When Ti3InN (space group Pm-3m, #221) (biaxial ε∥ = -1%, (001) plane) is calculated with PET-OMat-S (machine-learned potential), the atomic volume is 14.8 Å^3/atom.
We ran DFT-LDA on HfSnPt2Se8 (space group P2/m, #10) and found that its atomic volume is 22.0 Å^3/atom.
When ordered Rb0.5K0.5NaS (space group P4mm, #99) is calculated with SevenNet-0 (machine-learned potential), the atomic volume is 27.8 Å^3/atom.
We ran r²SCAN on CdHgIn2F10 (space group P-1) and found that its atomic volume is 15.5 Å^3/atom.
We ran HSE on La4O (space group Pm-3m, #221) (biaxial ε∥ = -2.4%, (110) plane) and found that its atomic volume is 27.6 Å^3/atom.
We ran r2SCAN+SOC on L1₂-ordered Pt3Ag and found that its atomic volume is 15.6 Å^3/atom. In the lab, it shows a volume of 14.83 Å³/atom (diffraction).
We ran HSE on Co4HfNbSi4 (space group Cmmm, #65) (under uniaxial strain of +0.8% in the [100] direction) and found that its atomic volume is 12.7 Å^3/atom.
We ran optB88-vdW on CdCN2 (space group I-42d, #122) and found that its atomic volume is 17.0 Å^3/atom. As measured, CdCN2 (R-3m) has a volume of 13.10 Å³/atom (diffraction).
When Ru2Cu (space group I4/mmm, #139) is calculated with HISS, the atomic volume is 12.8 Å^3/atom.
We ran MACE-MPA-0 (machine-learned potential) on Al4GeO8 (space group C2/m, #12) and found that its atomic volume is 10.2 Å^3/atom.
We ran GGA-PBEsol on zinc-blende HgSe and found that its atomic volume is 28.9 Å^3/atom. In the lab, HgSe (F-43m) shows a volume of 27.98 Å³/atom (diffraction).
We ran HSEsol on ordered HgMnS1.5Te0.5 (space group Pm, #6) and found that its atomic volume is 24.4 Å^3/atom.
We ran PET-OMat-S (machine-learned potential) on Sc2BiS4 (space group C2/m, #12) and found that its atomic volume is 24.5 Å^3/atom.
When YCO (space group C2/m, #12) is calculated with HSE, the atomic volume is 14.1 Å^3/atom.
When Zn (space group Fm-3m) is calculated with GGA-PBEsol, the atomic volume is 14.1 Å^3/atom. As measured, Zn (P63/mmc) has a volume of 15.21 Å³/atom (diffraction).
We ran Tersoff (force field) on GeSi5 (space group P3m1) (-0.75% biaxial strain in the (0001) plane) and found that its atomic volume is 20.2 Å^3/atom.
When La2Hf2O7 (space group C2/m, #12) is calculated with MACE-MPA-0+D3(BJ) (machine-learned potential), the atomic volume is 18.0 Å^3/atom.
When ordered In0.4Ga0.4Al0.2P (space group Imm2, #44) is calculated with GFN1-xTB (tight binding), the atomic volume is 23.4 Å^3/atom.
We ran r2SCAN+D3(BJ) on H2InF5 (space group P1, #1) and found that its atomic volume is 11.8 Å^3/atom.
When dolomite-type BaB2TiO6 (space group R-3, #148) is calculated with GGA-PBEsol, the atomic volume is 11.9 Å^3/atom. Measurements on it find a volume of 11.92 Å³/atom (diffraction).
We ran r2SCAN+SOC on ordered Zr0.5Ti0.5Ge (space group P2/m, #10) and found that its atomic volume is 17.6 Å^3/atom.
We ran r²SCAN on Au2ZrP2 (space group P-3m1) and found that its atomic volume is 18.4 Å^3/atom.
When KCuC2 (space group P4/mmm, #123) is calculated with r²SCAN, the atomic volume is 22.3 Å^3/atom. In the lab, KCuC2 (P42/mmc) shows a volume of 22.92 Å³/atom (diffraction).
When HfTaNbC2 (space group C2, #5) is calculated with mBEEF, the atomic volume is 13.5 Å^3/atom.
We ran PET-MAD-S 1.6 (machine-learned potential) on Zr6Ag3AlIn2 (space group Cmmm, #65) and found that its atomic volume is 20.3 Å^3/atom.
We ran HSE on BaCa2SeO6 (space group R-3, #148) and found that its atomic volume is 14.1 Å^3/atom.
When V2Ru5Ir (space group Amm2, #38) is calculated with HSE, the atomic volume is 13.3 Å^3/atom.
We ran GGA-PBEsol on ordered Mg0.5Zn0.5S0.5Se0.5 (space group P-4m2, #115) (biaxial ε∥ = +1%, (001) plane) and found that its atomic volume is 22.6 Å^3/atom.
When cubic BaMoO3 is calculated with HSE, the atomic volume is 12.9 Å^3/atom.
When MgRuGa (space group Pmmm, #47) (biaxial ε∥ = +0.8%, (100) plane) is calculated with HISS, the atomic volume is 17.9 Å^3/atom.
We ran GGA-PBEsol on La2YRh3C6 (space group C2, #5) (remark: doubtful: it relaxed to a cell whose proportions differ from the given one's by over 8%) and found that its atomic volume is 14.1 Å^3/atom.
When In7Sn2 (space group P-31m, #162) (biaxial ε∥ = +1.6%, (11-20) plane) is calculated with HSE, the atomic volume is 27.4 Å^3/atom.